Calculations on cubic barium disilicide with rVV10 yield an atomic volume of 26.0 Å3/atom. Measurements on BaSi2 (P-3m1) find a volume of 25.20 Å³/atom (diffraction).
Calculations on orthorhombic ordered Mg0.5Zn0.5O (Pmm2) with GW (G0W0@PBEsol) yield a calculated direct gap Eg,dir of 3.171 eV. In experiments on Mg0.5Zn0.5O (alloy, P63mc), the band gap is 4.5 eV (film).
With PBEsol, we obtain for orthorhombic PtPdGeSi (Pmn2_1) (uniaxially strained by +2% along [001]) an electronic DOS in a window of about ±0.2 eV centered on the Fermi energy of 0.272 states/eV per atom, a strain-induced change in total energy of 2.859 meV per atom and a longitudinal stress in uniaxial tension (+) or compression (−) of 2.849 GPa.
With PBEsol+SOC, we obtain for ThRh2Si2 (I4/mmm) an electronic DOS in a window of about ±0.2 eV centered on the Fermi energy of 0.537 states/eV per atom.
With HSE06@PBE, we obtain for tetragonal ordered Ba0.5Ca0.5WO4 (I-4) a calculated bandgap energy of 6.00 eV.
With PBE, we obtain for CoGe (Pm-3m) an incompressibility of 154 GPa.
Calculations on orthorhombic MnFe3Pt2Co2 (Pmmm) with PBE (remark: doubtful: it includes the strain energy of another functional's geometry) yield a formation energy per atom of -0.07 eV per atom.
Calculations on an isolated sheet of PI3 (phosphorus triiodide) with PBE yield an electron effective mass m* of 0.45 m_e.
Calculations on orthorhombic B4N3As (Pmm2) (biaxial ε∥ = +1%, (100) plane) with PBEsol yield an atomic volume of 7.6 Å3/atom.
Calculations on cubic perovskite CsCdF3 (Pm-3m) (+1.2% shear strain between [001] and [110]) with PBE+D4 yield a strain-induced change in total energy of 0.187 meV per atom and a shear stress σs of 0.264 GPa.
Calculations on AgSbTi2O6 (R3) (-1.5% biaxial strain in the (0001) plane) with PBE yield a calculated direct gap Eg,dir of 2.574 eV.
Calculations on trigonal HfZrSnSe6 (P3m1) with PBE+D3(BJ) yield an atomic volume of 24.8 Å3/atom.
With PBEsol, we obtain for orthorhombic Na3SbAs2Cl2 (Fmm2) (pressurized to 3 GPa) a lattice parameter a of 8.989 Å, a lattice parameter b of 11.51 Å, a cell parameter along the c axis of 6.636 Å, a ρ of 3.980 g/cm^3, a nearest-neighbor distance averaged over all atoms of 2.746 Å and a smallest first-neighbour distance of sodium of 2.767 Å.
With MACE-MPA-0 (machine-learned potential), we obtain for orthorhombic NbTi3O8 (C222) (biaxial ε∥ = -1%, (001) plane) an atomic volume of 12.2 Å3/atom.
With PBE, we obtain for quaternary Heusler VMnCoAl a ρ of 6.760 g/cm^3, a nearest-neighbor distance averaged over all atoms of 2.483 Å, a lattice parameter a of 5.733 Å and a mean distance between the vanadium site and the 8 closest atoms of 2.483 Å. In experiments on VMnCoAl (F-43m), a = 5.805 Å (powder, room-temperature XRD refinement).
With MACE-MPA-0 (machine-learned potential), we obtain for trigonal Si6Ge5Sn (P3m1) a C44 of 33.90 GPa.